Simulation summary

As measured, unstrained Cu2O (Pn-3m) has a volume of 12.97 Å³/atom (diffraction). With GGA-PBEsol, we obtain for dicopper oxide in #224 (+1% biaxial strain parallel to (001)) a mean atomic volume of 12.7 A^3/atom.
When CaCN2 (R-3m) is measured, the volume is 14.54 Å³/atom (diffraction). Calculations on calcium carbodiimide in #166 with GGA-PBEsol yield a mean atomic volume of 14.3 A^3/atom.
In experiments on CdTe (F-43m) at ambient pressure, the volume is 34.01 Å³/atom (diffraction). With GGA-PBE, we obtain for cadmium(II) telluride (P = 3 GPa) a mean atomic volume of 33.7 A^3/atom.
With PET-MAD-S 1.6 (machine-learned potential), we obtain for B2AlN3 in #119 a mean atomic volume of 7.3 A^3/atom.
In experiments on WC (P-6m2), the volume is 10.32 Å³/atom (diffraction). Calculations on α-tungsten monocarbide with GGA-PBE yield a mean atomic volume of 10.5 A^3/atom.
With GGA-PBE, we obtain for Al2TaTi in #47 a mean atomic volume of 16.5 A^3/atom.
As measured, CaMg2Sb2 (P-3m1) has a volume of 28.51 Å³/atom (diffraction). Calculations on CaMg2Sb2 in P-3m1 with GGA-PBEsol yield a mean atomic volume of 27.9 A^3/atom.
In experiments on unstrained SrS (Fm-3m), the volume is 27.26 Å³/atom (diffraction). With GGA-PBEsol, we obtain for rock-salt strontium sulphide (+3.6% biaxial strain parallel to (001)) a mean atomic volume of 28.2 A^3/atom.
With DFT-LDA, we obtain for WCo2Al in P4/mmm a mean atomic volume of 11.6 A^3/atom.
Experimentally, unstrained MoP (P-6m2) has a volume of 14.35 Å³/atom (diffraction). With r²SCAN, we obtain for molybdenum monophosphide in #187 (-0.8% strain applied along the [0001] axis) a mean atomic volume of 14.4 A^3/atom.
Calculations on AlCuAu in #216 with DFT-LDA yield a mean atomic volume of 15.9 A^3/atom.
Calculations on Cu2Ge in #129 with GGA-PBEsol yield a mean atomic volume of 13.4 A^3/atom.
In the lab, unstrained YB2 (P6/mmm) shows a volume of 12.12 Å³/atom (diffraction). With GGA-PBEsol, we obtain for AlB2-type YB2 in P6/mmm (+0.75% biaxial strain in the (10-10) plane) a mean atomic volume of 12.0 A^3/atom.
In the lab, ZnSe (F-43m) at ambient pressure shows a volume of 22.55 Å³/atom (diffraction). With PBE+D3(BJ), we obtain for zinc(II) selenide (P = 0.5 GPa) a mean atomic volume of 22.7 A^3/atom.
In the lab, Sn (Fd-3m) at ambient pressure shows a volume of 34.19 Å³/atom (diffraction). With GGA-PBEsol, we obtain for α-Sn in Fd-3m (at 2 GPa) a mean atomic volume of 33.5 A^3/atom.
In the lab, unstrained LiAlO2 (P41212) shows a volume of 10.52 Å³/atom (diffraction). With rigid-ion Morse (force field), we obtain for α-lithium metaaluminate (-0.8% biaxial strain parallel to (11-20)) a mean atomic volume of 7.9 A^3/atom.